Calculated properties

| Compound | Symmetry | System | experimental value | Functional | Remark | Volume [Å³/atom] |
|---|---|---|---|---|---|---|
| CoPtSi₂Sr₂ | P-4m2 | +0.8% biaxial strain in the (001) plane | - | GGA-PBEsol | - | 22.7 |
| Mo₂SSe₃ | Cm | at 1 GPa | - | rev-vdW-DF2 | - | 19.9 |
| Au₂NbZn | Fm-3m | - | - | GGA-PBEsol | - | 16.5 |
| BaFeHfLaO₆ | I-4 | - | - | r²SCAN | not the ground state | 13.2 |
| copper aluminum telluride (CuAlTe₂) | Ama2 | - | - | r²SCAN | - | 27.5 |
| zinc sulphide (ZnS) | P3m1 | -1.6% biaxial strain in the (11-20) plane | unstrained ZnS (P63mc): volume = 19.81 Å³/atom (diffraction) | Stillinger-Weber (force field) | - | 19.5 |
| Zr2ScN | P63/mmc | - | - | r²SCAN | - | 18.5 |
| CaCoSb₂ | P4/nmm | at 6 GPa | - | BEEF-vdW | - | 21.5 |
| GaNb₆Sn | Pm-3 | - | - | GGA-PBEsol | - | 17.5 |
| Y2Mn3CoGa4 | P-4m2 | - | - | GGA-PBEsol | not the ground state | 16.3 |
| Pb₂Si₁₃Sn | P-42m | - | - | r²SCAN | - | 22.9 |
| Bi₂CaO₆Zr | R3 | - | - | GGA-PBEsol | - | 14.8 |
| Pd₂Ti | I4/mmm | -1.5% uniaxial strain along [100] | - | MEAM (force field) | - | 15.1 |
| AgRu₈ | I4/mmm | - | - | MACE-MPA-0 (machine-learned potential) | - | 14.3 |
| Ga₈GeO₄Si₃ | C2 | -1.5% biaxial strain in the (100) plane | - | r²SCAN | - | 16.4 |
| BiO₆Ru₂ | P-31m | +2% biaxial strain in the (0001) plane | - | r²SCAN | - | 12.7 |
| AlAs₂GaIn₆N₆ | Cm | - | - | r²SCAN | - | 16.8 |
| CH₇N₇O₄ | Pc | at 1 GPa | CH7N7O4 (Pc) at ambient pressure: volume = 9.59 Å³/atom (293 K, diffraction) | HSE06+D3(BJ) | - | 8.8 |
| F₆PaRb | Cmme | at 5 GPa | F6PaRb (Cmme) at ambient pressure: volume = 17.73 Å³/atom (diffraction) | rVV10 | - | 15.7 |
| Co₄Ti₅W | P4/mmm | at 4 GPa | - | GGA-PBEsol | - | 13.0 |
| beta-magnesium pyrovanadate | - | -0.5% uniaxial strain along [010] | unstrained Mg2V2O7 (P-1): volume = 12.13 Å³/atom (diffraction) | r²SCAN | - | 12.0 |
| B6P5As | Cm | - | - | PET-MAD-S 1.6 (machine-learned potential) | - | 12.0 |
| MgNi8 | I4/mmm | spins ferromagnetic | - | GGA-PBEsol | - | 10.9 |
| Sr2AlNbO6 | Fm-3m | - | - | MACE-MPA-0 (machine-learned potential) | - | 12.2 |
| Pt₃V | P6₃/mmc | no spin | Pt3V (Pm-3m): volume = 14.59 Å³/atom (diffraction) | r²SCAN+rVV10 | - | 14.5 |
| Ag₂CoSc₃ | P4/mmm | - | - | PET-OMat-S (machine-learned potential) | - | 18.6 |
| CN | Pnnm | at 8 GPa | - | GGA-PBEsol | - | 6.0 |
| Mg₇Pb | P-6m2 | - | - | OFR2 | - | 22.6 |
| HfScRu | Pmmm | +0.75% uniaxial strain along [010] | - | GGA-PBEsol | - | 18.2 |
| B₂GeMgN₄ | I-42m | - | - | GGA-PBEsol | - | 8.5 |
| NOY₈ | C2 | +3% biaxial strain in the (010) plane | - | PET-OMat-S (machine-learned potential) | - | 29.4 |
| dibarium nitride (Ba₂N) | R-3m | - | volume = 35.03 Å³/atom (293 K, diffraction) | rev-vdW-DF2 | - | 35.5 |